First-principles data

crystal & symmetry & case & theory & remark & atomic volume [Å^3/atom] & measured \\
\hline
Ni3Sb & Pm-3m & - & r2SCAN & - & 12.6 & Ni3Sb (Pmmn): volume 13.02 Å³/atom (diffraction) \\
NbSiC2 & Pmc21 & - & PET-MAD-S 1.6 (machine-learned potential) & - & 11.8 & - \\
Ta2Mo3W3 & Pmmm & (1,1) superlattice & HSE06 & - & 16.1 & - \\
CsKBa2Sb2 & P-6m2 & (2,2) superlattice & PBEsol & - & 38.8 & - \\
Zr4Ag & I4/mmm & - & MACE-MPA-0 (machine-learned potential) & - & 22.1 & - \\
Co8NiPd & Pmmm & (1,1) superlattice & PBEsol & - & 10.9 & - \\
Zr8Co2IrPt & P422 & (1,1) superlattice & r2SCAN & - & 19.4 & - \\
orthorhombic PdGe & - & - & optB88-vdW & - & 17.1 & volume 15.75 Å³/atom (diffraction) \\
Ir4Rh & I4/m & - & PBEsol & - & 14.0 & - \\
InGaAs2 & P3m1 & (2,2) superlattice & HSE06 & - & 25.6 & - \\
SnSi3 & I-42d & - & r2SCAN & - & 23.3 & - \\
MnCoGe & P6_3/mmc & - & r2SCAN & doubtful & 12.7 & - \\